Calculated properties

Formula; Space group; System; experiment; Theory; Remark; Formation energy [eV/atom]
Pb4Hf2ZrSnO12; Amm2; -; -; SevenNet-0 (machine-learned potential); -; -2.28
Cs3SnPb2Br9; P-3m1; -; -; MACE-MPA-0 (machine-learned potential); -; -1.43
IrPt3GeSi3; Pm; -; -; DFT (PBE); -; -0.64
ordered Mg0.2Zn0.6Cd0.2O; Cm; -; -; SevenNet-l3i5 (machine-learned potential); -; -1.57
RuMnO4; Cmmm; -; -; DFT (PBEsol); doubtful; -1.45
Si2N2O; Cmc21; -; formation enthalpy = -887.5 kJ/mol (sinoite, 298.15 K); DFT (PBEsol); doubtful: it includes the strain energy of another functional's geometry; -1.67
ZnSb2; Pa-3; -; -; r²SCAN+D4; -; 0.14
vanadium(III) bromide (VBr3); -; 2D sheet; -; WC; doubtful: it includes the strain energy of another functional's geometry; -1.05
MnFe3; P-6m2; -; -; PET-OMat-S (machine-learned potential); -; 0.04
TaWMoSi6; Fmm2; -; -; r2SCAN meta-GGA; -; -0.37
W2Ti2C3Si; P-3m1; -; -; PET-OMAD-S (machine-learned potential); -; -0.52
Hf2VS4Se2; Cm; -; -; DFT-LDA; doubtful: it includes the strain energy of another functional's geometry; -1.36
CsCl-type SiRu; -; -; SiRu (phase not stated): formation enthalpy = -84.5 kJ/mol (298 K); r2SCAN meta-GGA; -; -0.65
Nb2WCrN2; P4mm; -; -; optB88-vdW; doubtful: it includes the strain energy of another functional's geometry; -1.01
Li3BS3; Pnma; -; -; DFT (PBEsol); -; -1.04
K2Na2H4Se3S; Cm; -; -; DFT (PBE); -; -0.64
HfTa2C3; P-3m1; -; -; DFT (PBEsol); -; -0.82
ordered Mg0.5Cd0.25Zn0.25O; Cm; -; -; WC; doubtful: it includes the strain energy of another functional's geometry; -1.99
Sc3GaO6; R-3; -; -; DFT-LDA; doubtful: it includes the strain energy of another functional's geometry; -3.38
AlB4As5; R3m; -; -; DFT (PBEsol); -; 0.03
γ-InSe; R3m; -; formation enthalpy = -118 kJ/mol, or -0.611 eV per atom (at 298 K); PBE+D3; doubtful: it includes the strain energy of another functional's geometry; -0.53
Ge4Te3Se; -; sheet; -; DFT (PBE); -; -0.07
Rh2Co7Ag3; P3m1; -; -; DFT (PBEsol); -; 0.21
AuAg3; C2/m; -; -; MACE-MPA-0 (machine-learned potential); -; -0.03
Ga5N2As3; C2; -; -; optB88-vdW; doubtful: it includes the strain energy of another functional's geometry; -0.25
TiW3; Cmmm; -; -; PET-OMAD-S (machine-learned potential); -; -0.02
ordered MgSi0.5Ge0.5As2; I-4; -; -; r²SCAN+rVV10; -; -0.38
ordered MgHf0.5Ti0.5O3; P4/mmm; -; -; DFT (PBEsol); -; -2.65
monoclinic AlGaO3; -; -; -; WC; -; -2.55
Sb2S3; Pnma; -; formation enthalpy = -151.4 kJ/mol, or -0.3138 eV/atom (stibnite, 298.15 K); DFT (PBE); doubtful: it includes the strain energy of another functional's geometry; -0.21
Nb2AsP; Imm2; -; -; DFT (PBE); doubtful: it includes the strain energy of another functional's geometry; -0.84
Al3InPAs2Sb; Pmm2; -; -; MACE-MPA-0 (machine-learned potential); -; -0.35